Computed values

BaFeF4 (Cmc2_1, orthorhombic), FM state; PBE; largest local magnetic moment (spin contribution) 3.548 μB; vs measured: BaFeF4 (Cmc21): ordered moment 4.2 μB (for Fe)
InCrO3 (R3c); LDA; largest local magnetic moment (spin contribution) 3.014 μB; vs measured: InCrO3 (Pnma): ordered moment 2.5 μB (for Cr, 1.5 K, neutron powder diffraction)